1. In-Sn-Bi compound InSn<sub>2</sub>Bi in Pmmn: r2SCAN+rVV10 average formation energy E<sub>f</sub> for a vacancy set 0.63 eV
2. Y2Cu3Ga5 in Ibam, (010) surface: r2SCAN vacuum work function 4.08 eV
3. yttrium scandium oxide (YSc<sub>3</sub>O<sub>6</sub>) in P2<sub>1</sub>/m, Mn-on-Sc substitution: the study of a defect (r2SCAN, against HSE06's band edges) defect formation energy E<sub>f</sub> (E<sub>F</sub> at midgap, most favorable chemical potentials) 0.21 eV
4. Ti-Ta-Re compound TiTaRe<sub>2</sub> in Fm-3m, (311) slab: r2SCAN vacuum work function 3.96 eV
5. Sr-Ga compound Sr<sub>8</sub>Ga<sub>7</sub> in P2<sub>1</sub>3: r2SCAN shear modulus 21 GPa, Young's modulus of elasticity 52 GPa
6. Cs<sub>2</sub>GeO<sub>2</sub> in P-1, (111) slab: r2SCAN+rVV10 surface formation energy 0.35 J/m²
7. 12R-Cs<sub>2</sub>NaCrF<sub>6</sub>: r2SCAN+rVV10 K<sub>0</sub> 44 GPa
8. Pa15TaN16 in Im-3m, no spin: r2SCAN ΔE<sub>f</sub> -1.73 eV/atom
9. bismuth cadmium aluminum oxide (BiCd<sub>2</sub>AlO<sub>6</sub>) in R3: r2SCAN+rVV10 mean atomic volume 12.3 A^3/atom
10. Sc-Co-In compound Sc<sub>12</sub>Co<sub>6</sub>In in Im-3, (211) slab: r2SCAN surface formation energy 1.55 J/m²
11. Mn-Co-Ga compound MnCoGa in I4mm: r2SCAN K<sub>0</sub> 157 GPa
12. Pd5Si in C2/m: PBEsol K<sub>0</sub> 197 GPa
13. AlSiP3 in Pnma: HSE06 calculated energy gap 0.87 eV
14. Bi(TeO3)I in P21/c: HSE06 calculated smallest direct band-gap energy E<sub>g</sub>,dir 3.38 eV
15. ordered Mn<sub>5</sub>Ge<sub>1.5</sub>Si<sub>1.5</sub> in Amm2, elements: metals: r2SCAN lowest energy change on exchanging the positions of two dissimilar atoms -0.09 eV
16. sulvanite-type copper tantalum telluride: the study of doping limits (r2SCAN, against HSE06's band edges) n-type dopability limit below the conduction-band minimum (CBM) 0.27 eV, p-type Fermi-level pinning energy above the valence-band maximum -0.41 eV, lower of the n-type and p-type doping limits -0.41 eV
17. Mg-V-Ru compound MgV<sub>2</sub>Ru<sub>3</sub> in P4/mmm: r2SCAN+rVV10 ΔE<sub>f</sub> -0.35 eV/atom
18. Zn4SeS3 in R3m, interstitial Se: the study of a defect in DD-RSH-CAM (with r2SCAN's lattice and size correction) donor ionisation energy E<sub>C</sub> − E<sub>D</sub> calculated with DD-RSH-CAM 2.48 eV, DD-RSH-CAM acceptor ionisation energy of the defect, measured from the valence band edge 3.13 eV, DD-RSH-CAM depth of the defect's deepest level from the nearer band edge 0.80 eV
19. mercury zinc nickel oxide (Hg<sub>8</sub>Zn<sub>7</sub>NiO<sub>16</sub>) in C2/m: r2SCANh density 9.26 g/cm^3, decomposition energy (negative if stable) 62 meV atom⁻¹
20. lithium tantalum nitride (Li<sub>2</sub>Ta<sub>3</sub>N<sub>5</sub>) in C2/m, (20-1) slab: r2SCAN surface formation energy 1.33 J/m²
21. Th2C2Te in C2/m: HSE06 calculated energy gap 0.00 eV
22. Sr<sub>2</sub>SiS<sub>4</sub> in Pnma: HSE06 calculated energy gap 3.93 eV; vs measured: Sr2SiS4 (monoclinic P21/m): band gap 4.35 eV (powder, diffuse reflectance)
23. Cu2Al2SeS3 in C2: r2SCAN energy separation to the next conduction band at the CBM 0.26 eV, minimum energy spacing between the highest and second-highest valence bands near the band edge 0.11 eV, effective hole mass m<sub>h</sub>* along the direction of smallest mass 0.64 m₀, hole effective mass in the heaviest direction 2.78 m₀, splitting between the spin-up and spin-down valence band maxima 0.00 eV, energy separation between the highest and second-highest valence bands at the VBM k-point 0.16 eV
24. ZnV<sub>2</sub>O<sub>6</sub> (zinc metavanadate) in C2/m: HSE06 with spin-orbit coupling where it matters, at 300 K m*<sub>DOS</sub>,e (HSE06) 5.65 m₀
25. Cs2Se2 in Immm: r2SCAN+rVV10 calculated energy gap 1.53 eV
26. Ta-Be compound Ta<sub>2</sub>Be<sub>3</sub> in Cmcm, (001) slab: r2SCAN surface formation energy 3.10 J/m²
27. CuMgInTe3 in Cm: r2SCAN+rVV10 density 5.22 g/cm^3, decomposition energy (negative if stable) 26 meV atom⁻¹, cohesive energy per atom 3.21 eV/atom
28. Al2Te4O11 in P21/c: HSE06 calculated smallest direct band-gap energy E<sub>g</sub>,dir 4.17 eV, calculated band gap including spin-orbit coupling 4.01 eV, density 5.02 g/cm^3, decomposition energy (negative if stable) 0 meV atom⁻¹
29. cesium praseodymium aluminum oxide (Cs<sub>24</sub>Pr<sub>7</sub>AlO<sub>24</sub>) in Cm: PBEsol density 5.04 g/cm^3, decomposition energy (negative if stable) 72 meV atom⁻¹
30. TiVCu in P4/nmm, (001) surface: r2SCAN vacuum work function 4.56 eV
31. ordered In<sub>0.5</sub>Ga<sub>0.5</sub>O in R-3m: r2SCAN+rVV10 mean atomic volume 12.5 A^3/atom
32. CdSbO<sub>2</sub>F in P2<sub>1</sub>/c: HSE06 calculated energy gap 3.95 eV